First-principles data

optB88-vdW run on La-Rh compound LaRh in Cmcm finished: volume = 24 Å³/atom
DFT-LDA run on spinel cadmium indate finished: volume = 13 Å³/atom [lab value: volume 13.75 Å³/atom (diffraction)]
AM05 run on B2 ScIr in Pm-3m finished: volume = 16 Å³/atom [lab value: volume 16.48 Å³/atom (diffraction)]
DFT (PBEsol) run on beryllium hexaaluminate in P21/c finished: volume = 9 Å³/atom